Simulation summary

Calculations on Rb2W2O7 (space group P21/c) with r²SCAN yield a calculated minimum vertical gap between the valence and conduction bands of 3.51 eV.

With HSEsol, we obtain for CsYHgSe3 (space group Cmcm) a calculated minimum vertical gap between the valence and conduction bands of 2.31 eV, a calculated band gap including spin-orbit coupling of 2.20 eV, a mass density of 5.96 g cm⁻³ and an energy above the lowest-energy combination of other phases of -18 meV/atom. When it is measured, the band gap is 2.54 eV (single crystal, (001) face, single-crystal optical absorption), the band gap is 2.54 eV (orthorhombic, single crystal, (001) face, measured on (001) crystal face) and the density is 5.954 g/cm³ (orthorhombic, single crystal, 153 K, calculated from X-ray cell).

Calculations on calcium stannate (space group Pnma, orthorhombic) with HSE06 yield a calculated minimum vertical gap between the valence and conduction bands of 4.29 eV and a calculated band gap including spin-orbit coupling of 4.19 eV. Experimentally, it has an optical gap of 4.44 eV (perovskite).

Calculations on α-zinc pyrovanadate (space group C2/c, monoclinic) with r²SCAN+D4 yield a calculated minimum vertical gap between the valence and conduction bands of 2.88 eV.

With HSE06, we obtain for Ga<sub>5</sub>As<sub>3</sub>Te<sub>3</sub> (space group Cm, monoclinic) a calculated minimum vertical gap between the valence and conduction bands of 0.31 eV.

Calculations on ordered InAs<sub>0.75</sub>P<sub>0.25</sub> (space group Pmm2, orthorhombic) with HSE06 yield a calculated minimum vertical gap between the valence and conduction bands of 0.64 eV.

Calculations on SrAl<sub>2</sub>As<sub>2</sub>O<sub>7</sub> (space group R32, rhombohedral) with r²SCAN yield a calculated minimum vertical gap between the valence and conduction bands of 4.83 eV.

With HSE06, we obtain for InAsSe (space group Pm, monoclinic) a calculated minimum vertical gap between the valence and conduction bands of 1.51 eV.

Calculations on SiTeS (space group P21/c) with HSE06 yield a calculated minimum vertical gap between the valence and conduction bands of 2.75 eV and a calculated band gap including spin-orbit coupling of 2.64 eV.

With HSE06, we obtain for LiSi<sub>2</sub>N<sub>3</sub> (space group Cmc2<sub>1</sub>, orthorhombic) a calculated minimum vertical gap between the valence and conduction bands of 6.97 eV.

Calculations on gallium metaphosphate (space group Cc, monoclinic) with HSE06 yield a calculated minimum vertical gap between the valence and conduction bands of 7.30 eV and a calculated band gap including spin-orbit coupling of 7.26 eV.

Calculations on Cu2CdGeTe2Se2 (space group C2) with HSE06 yield a calculated minimum vertical gap between the valence and conduction bands of 0.75 eV.

Calculations on AgIn<sub>2</sub>AsS<sub>2</sub> (space group Cc, monoclinic) with HSE06 yield a calculated minimum vertical gap between the valence and conduction bands of 0.93 eV.

With r²SCANh, we obtain for α-Ga2O3 (space group R-3c) a calculated minimum vertical gap between the valence and conduction bands of 4.83 eV, a calculated band gap including spin-orbit coupling of 4.57 eV, a mass density of 6.52 g cm⁻³ and an energy above the lowest-energy combination of other phases of 18 meV/atom. In experiments on it, the smallest direct gap is 5.32 eV (corundum), the band gap is 5.1 eV (α, corundum) and the density is 6.44 g/cm³ (alpha).

Calculations on the barium tantalum nitride Ba<sub>2</sub>TaN<sub>3</sub> (space group C2/c, monoclinic) with HSE06 yield a calculated minimum vertical gap between the valence and conduction bands of 3.01 eV.

With r²SCANh, we obtain for scheelite-type strontium molybdate a calculated minimum vertical gap between the valence and conduction bands of 5.09 eV, a mass density of 4.71 g cm⁻³ and an energy above the lowest-energy combination of other phases of -262 meV/atom. Experimentally, it has a density of 4.662 g/cm³ (298 K).

Calculations on zinc indium selenide (space group P-3m1, trigonal) with HSE06+D3 yield a calculated minimum vertical gap between the valence and conduction bands of 0.94 eV, a mass density of 5.73 g cm⁻³ and an energy above the lowest-energy combination of other phases of 69 meV/atom. In experiments on ZnIn2Se4 (alloy, I-42m), the smallest direct gap is 1.82 eV. In experiments on ZnIn2Se4 (defect chalcopyrite, I-4), the density is 5.44 g/cm³.

With HSE06, we obtain for cristobalite-type boron arsenate a calculated minimum vertical gap between the valence and conduction bands of 7.30 eV and a calculated band gap including spin-orbit coupling of 6.86 eV.

With HSE06, we obtain for NaCl-type strontium telluride a calculated minimum vertical gap between the valence and conduction bands of 3.27 eV and a calculated band gap including spin-orbit coupling of 2.15 eV. Measurements on SrTe (Fm-3m) find a smallest direct gap of 3.6 eV (optical spectroscopy).

With HSE06, we obtain for wurtzstannite copper cadmium germanium sulfide a calculated minimum vertical gap between the valence and conduction bands of 1.68 eV. In experiments on Cu2CdGeS4 (Pmn21), the band gap is 2.04 eV (powder, external quantum efficiency edge).

With HSE06, we obtain for HgZn2Se3 (space group Imm2) a calculated minimum vertical gap between the valence and conduction bands of 1.31 eV.

With HSE06, we obtain for Sr<sub>2</sub>GeS<sub>4</sub> (space group P2<sub>1</sub>/m, monoclinic) a calculated minimum vertical gap between the valence and conduction bands of 3.50 eV.

Calculations on CaZr(AsO<sub>4</sub>)<sub>2</sub> (space group I-4m2, tetragonal) with r²SCAN yield a calculated minimum vertical gap between the valence and conduction bands of 4.51 eV.

With HSE06, we obtain for the silver cadmium tin telluride Ag<sub>2</sub>CdSnTe<sub>4</sub> (space group I-4, tetragonal) a calculated minimum vertical gap between the valence and conduction bands of 0.81 eV, a mass density of 5.81 g cm⁻³ and an energy above the lowest-energy combination of other phases of -11 meV/atom.

With HSE06, we obtain for foordite tin niobate a calculated minimum vertical gap between the valence and conduction bands of 2.63 eV.

With HSE06, we obtain for MoHoSr2O6 (space group P2_1/c, #14) (remark: 4f levels left out) a calculated minimum vertical gap between the valence and conduction bands of 1.44 eV.

With r²SCAN, we obtain for the lithium beryllium phosphide LiBeP (space group P4/nmm, tetragonal) a calculated minimum vertical gap between the valence and conduction bands of 1.97 eV.

With HSE06, we obtain for the silver cadmium indium sulfide AgCd<sub>2</sub>InS<sub>4</sub> (space group Cm, monoclinic) a calculated minimum vertical gap between the valence and conduction bands of 1.26 eV, a calculated band gap including spin-orbit coupling of 1.25 eV, a mass density of 4.74 g cm⁻³ and an energy above the lowest-energy combination of other phases of 24 meV/atom.

Calculations on wurtz-stannite Li<sub>2</sub>CdGeO<sub>4</sub> with r²SCANh yield a calculated minimum vertical gap between the valence and conduction bands of 4.14 eV, a calculated band gap including spin-orbit coupling of 3.98 eV, a mass density of 4.74 g cm⁻³ and an energy above the lowest-energy combination of other phases of -25 meV/atom.

With HSE06, we obtain for zinc tantalate (space group P4<sub>2</sub>/mnm, tetragonal) a calculated minimum vertical gap between the valence and conduction bands of 4.51 eV, a mass density of 8.40 g cm⁻³ and an energy above the lowest-energy combination of other phases of 5 meV/atom. Measurements on ZnTa2O6 (Pbcn) find a band gap of 4.36 eV.

With r²SCAN, we obtain for CuGa2AsSe2 (space group I-4m2) a calculated minimum vertical gap between the valence and conduction bands of 0.19 eV.

With r²SCANh, we obtain for the magnesium tin oxide Mg<sub>2</sub>Sn<sub>3</sub>O<sub>8</sub> (space group P6<sub>3</sub>mc, hexagonal) a calculated minimum vertical gap between the valence and conduction bands of 3.86 eV, a calculated band gap including spin-orbit coupling of 3.85 eV, a mass density of 5.67 g cm⁻³ and an energy above the lowest-energy combination of other phases of 71 meV/atom.